| Crystal | Space group | Functional | Volume [Å³ per atom] | measured |
|---|---|---|---|---|
| rhombohedral LaAlO$_3$ | No. 167 | PBE | 11.2 | volume = 10.85 Å³/atom (diffraction) |
| Na$_2$O$_2$ | No. 189 | revPBE+D3 | 12.3 | volume = 12.48 Å³/atom (diffraction) |